Computed values

PET-MAD-S 1.6+D3(BJ) (machine-learned potential) predicts that SeS in P1 (remark: doubtful: it relaxed to a cell whose proportions differ from the given one's by over 8%; without LO-TO splitting) has a highest phonon wavenumber at q = 0 (without LO–TO splitting) of 437 cm^-1. r2SCAN+D3(BJ)-ATM predicts that tetragonal AgCd$_2$AlTe$_4$ (silver cadmium aluminum telluride) in I$\bar{4}$2m, #121 (under biaxial strain of +1.5% in the (001) plane) has a calculated E$_g$ (direct) of 1.381 eV. SOGGA11-X predicts that monoclinic CoBr$_3$ (cobalt bromide) in C2/m, #12 has a calculated band-gap energy of 4.40 eV. Measurements on unstrained SrRu2O6 (P-31m) find a band gap of 0.4 eV (single crystal, 10 K, Ru L3 RIXS). PBE0 gives SrRu2O6 in P-31m (-4.5% biaxial strain in the (0001) plane, other dimensions held) (remark: doubtful) a calculated E$_g$ (direct) of 0.994 eV. OFR2 gives rhombohedral MgPbSSe in R3m, #160 a volume of 22.8 Å^3/atom. PBEsol+U predicts that rhombohedral BeCdZn$_2$S$_4$ (beryllium cadmium zinc sulfide) in R3m, #160 has an electron effective mass of 0.22 m₀. GGA-PBEsol gives tetragonal Al$_4$P$_3$Sb in I$\bar{4}$2m, #121 a formation enthalpy of -0.43 eV per atom. HISS gives cubic intermetallic RuIrGa$_2$ in Fm$\bar{3}$m, #225 a calculated band-gap energy of 0.00 eV. M08-SO predicts that tetragonal Ba$_3$In$_2$O$_6$ (barium indium oxide) in I4/mmm, #139 (under biaxial strain of -2% in the (110) plane) has a calculated E$_g$ (direct) of 5.026 eV. GGA-PBEsol gives monoclinic AgH$_3$NI in P2$_1$/m, #11 a maximum zone-centre phonon frequency ω$_{max}$ of the modelled cell of 3377 cm^-1. PET-OMat-S (machine-learned potential) predicts that MnSTe in F-43m has a polycrystalline longitudinal sound velocity of 3.932 km/s, a transverse sound velocity v$_t$ of the polycrystalline aggregate of 2.252 km/s and a Debye temperature from elastic wave velocities of 277.4 K. optPBE-vdW gives tetragonal ZnVGe (zinc vanadium germanide) in P4/nmm, #129 a D(E) averaged from about 0.2 eV below to about 0.2 eV above E$_F$ of 0.575 states/eV per atom. HSE gives monoclinic KAsF$_4$ in C2, #5 a calculated E$_g$ (direct) of 6.465 eV. SevenNet-l3i5 (machine-learned potential) gives monoclinic Sc$_2$O$_2$S in C2/c, #15 a K$_0$ of 120 GPa. EAM (force field) gives hexagonal intermetallic Ti$_2$AuNiAl$_2$ in P$\bar{6}$m2, #187 a modulus of rigidity (Hill average) of 22.20 GPa, a polycrystalline Young's modulus (Hill) of 61.48 GPa, an elastic constant C$_{11}$ of 122.4 GPa, an elastic constant C$_{12}$ of 77.39 GPa, an elastic constant C$_{13}$ of 54.89 GPa and an elastic constant C$_{33}$ of 184.1 GPa. HSE predicts that monoclinic Li$_2$AlIrO$_4$ (lithium aluminum iridium oxide) in P2/m, #10 has a calculated E$_g$ (direct) of 3.676 eV. GGA-PBEsol gives tetragonal ZnLiAsO$_4$ in I$\bar{4}$, #82 an electron effective mass of 0.46 m₀. HSE gives LiCuGa2Se2S2 in C2 (-1.2% biaxial strain in the (010) plane) a calculated band-gap energy of 2.55 eV. r²SCAN predicts that monoclinic Sn$_2$Ge$_2$S$_3$Se in Cm, #8 (under biaxial strain of +1% in the (001) plane) (remark: doubtful: it relaxed to a cell whose proportions differ from the given one's by over 8%) has a strain energy E$_s$ of 0.692 meV per atom and an average in-plane stress (tensile positive) of 0.444 GPa. GGA-PBEsol predicts that In4GaN5 in Imm2 has a modulus of rigidity (Hill average) of 59.80 GPa, a polycrystalline Young's modulus (Hill) of 157.4 GPa, a Poisson's ratio (Hill) of 0.316, an empirically estimated Vickers hardness of 9.030 GPa, a polycrystalline longitudinal sound velocity of 5.716 km/s and a transverse sound velocity v$_t$ of the polycrystalline aggregate of 2.962 km/s. HSE gives orthorhombic MoW$_2$C$_2$Si in Amm2, #38 a D(E) averaged from about 0.2 eV below to about 0.2 eV above E$_F$ of 0.260 states/eV per atom. HSEsol gives monoclinic intermetallic PdAuZn in Cm, #8 a calculated band-gap energy of 0.00 eV. BLYP predicts that rhombohedral intermetallic La$_4$Sc in R$\bar{3}$m, #166 (under 2 GPa) has a D(E) averaged from about 0.2 eV below to about 0.2 eV above E$_F$ of 1.715 states/eV per atom. rev-vdW-DF2 predicts that monoclinic PdSnTe$_3$S in Cm, #8 has a volume of 26.4 Å^3/atom.